Simulation summary

We ran rigid-ion Morse (force field) on MgZn7O8 [P3m1] (+1.5% biaxial strain in the (0001) plane) and found that its cell volume per atom is 12 Å3/atom.
When tetragonal InP [P4<sub>2</sub>/mnm, No. 136] is calculated with r2SCAN (remark: without LO-TO splitting), the highest phonon wavenumber at q = 0 (without LO–TO splitting) is 348 cm⁻¹. As measured, InP (zinc blende (B3), F-43m) has a highest zone-centre phonon of 306.9 cm⁻¹ (confocal micro-Raman).
We ran r2SCAN on monoclinic HfSnO<sub>4</sub> [C2/c, No. 15] ((100) in-plane biaxial strain of +1.5%) and found that its lattice constant a is 6.853 Å, its lattice parameter b is 10.71 Å, its lattice parameter c is 5.122 Å, its ρ is 8.637 g/cm3, its mean nearest-neighbour distance is 2.035 Å and its shortest O–neighbor distance in the first coordination shell is 2.007 Å.
When Li2Zn2AsP [Cm] (+2.4% uniaxial strain along [100]) is calculated with PBEsol (remark: doubtful), the total (electronic + ionic) dielectric constant is 22.
When N [Immm] is calculated with HSE06+D3 (remark: doubtful: two programs disagree under rev-vdW-DF2), the lattice constant a is 3.642 Å, the lattice parameter b is 4.666 Å and the lattice parameter c is 5.009 Å.
When wurtzite BP (-0.8% uniaxial strain parallel to [0001]) is calculated with PBEsol, the E<sub>strained</sub> − E<sub>unstrained</sub> is 1.123 meV atom⁻¹ and the applied uniaxial stress (σ > 0 for tension) is -3.779 GPa.
We ran HSE06 on rhombohedral Ga<sub>2</sub>GeS [R-3m, No. 166] (fixed Sc<sub>2</sub>GeS cell) and found that its lowest zone-centre optic mode frequency (negative when imaginary) is -89.67 cm⁻¹.
We ran mBEEF on Al3NAs2 [I-4m2] (-1.5% uniaxial strain along [110]) and found that its E<sub>strained</sub> − E<sub>unstrained</sub> is 1.647 meV atom⁻¹ and its applied uniaxial stress (σ > 0 for tension) is -1.927 GPa.
When triclinic ordered RbInSi<sub>0.5</sub>Ge<sub>1.5</sub>O<sub>6</sub> [P1, No. 1] is calculated with LDA (remark: doubtful: it includes the strain energy of another functional's geometry), the E<sub>form</sub> is -2.2 eV/atom.
We ran MACE-MPA-0 (machine-learned potential) on orthorhombic LaYGaSi [Amm2, No. 38] and found that its bulk modulus K is 62 GPa.
When tetragonal Li<sub>2</sub>RaGeSe<sub>4</sub> [I-42m, No. 121] ((001) in-plane biaxial strain of +1.6%) is calculated with r2SCAN, the computed smallest valence-to-conduction band gap at the same k-point is 1.880 eV.
When trigonal CsMgRhCl<sub>6</sub> [P312, No. 149] is calculated with PET-OMAD-S (machine-learned potential), the Hill shear modulus is 9.29 GPa, the Hill Young's modulus E<sub>H</sub> is 24.17 GPa, the elastic stiffness c11 is 39.30 GPa, the elastic stiffness c12 is 15.30 GPa, the elastic stiffness c13 is 12.38 GPa and the elastic stiffness c33 is 27.45 GPa.